Fe2Al9 [P21/c] was studied in HSE06, where its computed E_gap equals 0.0 eV.
Within HSE06, Cu2HgSnSTe3 [Cm] (+3% uniaxial strain along [010], other dimensions held) (remark: doubtful) is found to have a computed E_gap of 0.3 eV.
stibnite (antimony trisulfide) (-1.5% uniaxial strain along [001]) was studied in HSE06+D3(BJ), where its computed E_gap equals 1.8 eV. In the lab, unstrained Sb2S3 (stibnite, Pnma) shows a band gap of 1.72 eV.
Within HSE06, Pd2In3 [P-3m1] is found to have a computed E_gap of 0.0 eV.
β-acetonitrile (C2H3N) (+3% uniaxial strain along [010]) was studied in MS0, where its computed E_gap equals 7.2 eV.
trigonal InGeTe3 [P-31m] (+0.5% biaxial strain in the (0001) plane) was studied in HSE06, where its computed E_gap equals 0.9 eV.
Within AM05, monoclinic IrAuS4 [P2/m] (+2.25% biaxial strain in the (001) plane) is found to have a computed E_gap of 0.5 eV.
monoclinic Ag2SiS3 [Cc] was studied in HSE06, where its computed E_gap equals 2.5 eV.
orthorhombic GdCoPbSi2 [Aem2] (at 7.5 GPa) was studied in PBEsol+DMFT (remark: 4f levels left out), where its computed E_gap equals 0.0 eV.
Within MS2, tetragonal TiPd2 [I4/mmm] (-1.5% uniaxial strain along [100]) is found to have a computed E_gap of 0.0 eV.
Within LDA, orthorhombic manganese tetraboride [Immm] (spins parallel) is found to have a computed E_gap of 0.0 eV.
monoclinic bismuth dioxide [C2/c] (+3% biaxial strain in the (001) plane) was studied in evGW0@r2SCAN, where its computed E_gap equals 2.2 eV. When unstrained BiO2 (C2/c) is measured, the band gap is 2.0 eV (powder).
Within PBEsol0, trigonal HgCd5S4Te2 [P3m1] is found to have a computed E_gap of 1.1 eV.
Within sX-LDA, NaLiSc2S4 [P3m1] is found to have a computed E_gap of 2.2 eV.
Within LDA, tetragonal Rb2MoOCl5 [I4mm] (+2% biaxial strain in the (110) plane, other dimensions held) is found to have a computed E_gap of 0.3 eV.
Within r²SCAN, cubic Zr4Ni5Ag3Sn4 [P-43m] (on the lattice of Zr4Ag3Pd5Sn4) is found to have a computed E_gap of 0.0 eV.
Within vdW-DF-C09, monoclinic RhSnTe [P21/c] (remark: doubtful: the gap is so narrow that the bands may be crossed or inverted) is found to have a computed E_gap of 0.1 eV.
Within HSE06@PBE, monoclinic ordered Cd2Sn0.5Si0.5O4 [P2/m] (at 4.5 GPa) is found to have a computed E_gap of 2.3 eV.
orthorhombic YGeNO2 [Imma] was studied in HSE06, where its computed E_gap equals 2.9 eV.
tetragonal Ta2CrRu [P4/mmm] was studied in HSE06, where its computed E_gap equals 0.0 eV.
Within PBEsol, CuAl2-type iron digermanide (+1% uniaxial strain along [100]) is found to have a computed E_gap of 0.0 eV. Measurements on unstrained FeGe2 (I4/mcm) find a band gap of 0 eV (metallic, no gap).
Within evGW@r2SCAN, KMnCl3 [Pm-3m] (remark: doubtful: the step to a band edge, which was taken from another method's bands, may not hold here) is found to have a computed E_gap of 7.0 eV.
Within PBEsol, monoclinic WTa2Al8 [C2/m] (-3% uniaxial strain along [001]) is found to have a computed E_gap of 0.0 eV.
trigonal magnesium orthogermanate [P-3m1] was studied in HSE06, where its computed E_gap equals 5.3 eV. Measurements on Mg2GeO4 (spinel, Fd-3m) find an optical gap of 5.1 eV (film, spectroscopic ellipsometry).
Ag6HgGa [P4/mmm] was studied in HSE06, where its computed E_gap equals 0.0 eV.
tetragonal ordered Sr0.5Ca0.5F2 [P4/mmm] (-2% biaxial strain in the (001) plane) was studied in HSE06, where its computed E_gap equals 9.1 eV.
Within B1WC, Cs2Cu2ZrTe4 [C222] is found to have a computed E_gap of 1.7 eV.
orthorhombic BaNiPb2 [Cmcm] (+1% uniaxial strain along [100], other dimensions held) was studied in PBEsol, where its computed E_gap equals 0.0 eV.
Within LDA, tetragonal ordered In0.5Al0.5S [I-42d] is found to have a computed E_gap of 1.4 eV.
Within SCAN+rVV10, hexagonal Sc3CuSiS7 [P63] (+1.12% shear strain between [1-100] and [11-20]) is found to have a computed E_gap of 1.9 eV.
LaMnSbO6 [P312] (-2% biaxial strain in the (0001) plane) was studied in HISS, where its computed E_gap equals 5.0 eV.
rhombohedral HfTi3CrC5 [R3m] (-2.25% biaxial strain in the (0001) plane) was studied in LDA, where its computed E_gap equals 0.0 eV.